Computed values

[GFN1-xTB (tight binding)] zinc blende SiGe (space group F-43m, No. 216), SL with (m, n) = (1, 1): computed energy gap = 0.34 eV; vs measured: Si0.5Ge0.5 (alloy, amorphous): optical gap 1.45 eV (film, hydrogenated a-Si,Ge:H, about 50 at.% Ge, glow discharge, Tauc plot)
[HSE06@PBE] SnSb2Se2Te2, freestanding sheet, 2L, parallel, top-layer Te over bottom-layer Sn (remark: doubtful: the gap is so narrow that the bands may be crossed or inverted): computed energy gap = 0.11 eV
[HSE06] AlInGa2Sb4 (space group P3m1), 1 + 1 superlattice: computed energy gap = 0.00 eV
[HSE06@PBE] BiSbSeTe2, sheet: computed energy gap = 1.24 eV
[LDA] GeBiSbTe4, freestanding sheet, 2L, parallel, top-layer Te over bottom-layer Ge: computed energy gap = 0.00 eV
[r2SCAN] ZrMoN2 (space group P-6m2, No. 187): computed energy gap = 0.00 eV
[AM05] AuNiPdIn (space group P3m1, No. 156): computed energy gap = 0.00 eV
[PBEsol] TaNbW2Mo2 (space group Amm2), 1 + 1 superlattice: computed energy gap = 0.00 eV
[r2SCAN] InGaSeS (space group P2_1, No. 4), SL with (m, n) = (2, 2) (remark: doubtful: the k-points may have missed a band edge, or a crossing of bands): computed energy gap = 1.44 eV
[LDA] TiSe2, sheet, two layers, parallel, Se over Se: computed energy gap = 0.21 eV
[HSE06] SnS2, freestanding sheet, 2L, parallel orientation, S eclipsing S: computed energy gap = 2.31 eV
[HSE06@PBE] MoSTe (space group P6_3mc, No. 186): computed energy gap = 0.73 eV
[GW (G0W0 from PBE)] La2AlGaO6 (space group P4/mmm, No. 123), SL with (m, n) = (1, 1): computed energy gap = 4.72 eV
[LDA] GaSb, freestanding sheet, 180°-twisted bilayer, Sb-on-Ga stacking: computed energy gap = 0.00 eV
[PBEsol] TaTiNb2Re4 (space group P2/m, No. 10), SL with (m, n) = (1, 1): computed energy gap = 0.00 eV
[HSE06@PBE] WMoSe2TeS (space group P3m1, No. 156), SL with (m, n) = (2, 2): computed energy gap = 0.65 eV
[HSE06@PBE] Hf2N2IBr, freestanding sheet, 180°-twisted bilayer, I-on-Hf stacking: computed energy gap = 1.53 eV
[HSE03] CsRbSnCl6 (space group R-3m, No. 166), SL with (m, n) = (2, 2): computed energy gap = 3.63 eV
[LDA] Ge4SSe3 (space group Pm): computed energy gap = 0.71 eV; vs measured: GeS0.25Se0.75 (alloy, Pnma): band gap 1.27 eV (nanostructure, diffuse reflectance)
[PBE] WTe2, sheet, two layers, turned 180°, Te over a hollow: computed energy gap = 1.10 eV
[WC] Mg2ZnCdO4 (space group P-4m2, No. 115), SL with (m, n) = (2, 2): computed energy gap = 1.21 eV
[LDA] PtO2, freestanding sheet, bilayer, 0° twist, O over deeper-lying O: computed energy gap = 1.50 eV
[r2SCAN] WSeTe, freestanding sheet, 180°-twisted bilayer, Te-on-W stacking: computed energy gap = 0.89 eV
[PBE+D3(BJ)] Y2Te2Se, freestanding sheet, bilayer, 180° twist, Te on top of Te: computed energy gap = 0.66 eV
[r2SCAN] Mo2S3Se (space group P3m1, No. 156): computed energy gap = 0.79 eV; vs measured: Mo2S3Se (alloy, P63/mmc): optical gap 1.79 eV (1 layer, photoluminescence)
[PBEsol] Y2HfTiC8 (space group Pmmm, No. 47), SL with (m, n) = (2, 2): computed energy gap = 0.00 eV
[r2SCAN] hexagonal LaCl3 (space group P6_3/m, No. 176): computed energy gap = 4.44 eV; vs measured: band gap 7.0 eV
[PBE] ZnPbHg2S2Te2 (space group P3m1), 3 + 3 superlattice: computed energy gap = 0.00 eV
[r2SCAN] LiLaCdAs2 (space group Pmmm, No. 47): computed energy gap = 0.00 eV
[HSE06] MoS2, freestanding sheet: computed energy gap = 2.29 eV
[LDA] ScVGaAs (space group Pmn2_1, No. 31): computed energy gap = 0.00 eV
[HSE06@PBE] PbCl2, sheet, two layers, turned 180°, Cl over Cl: computed energy gap = 3.98 eV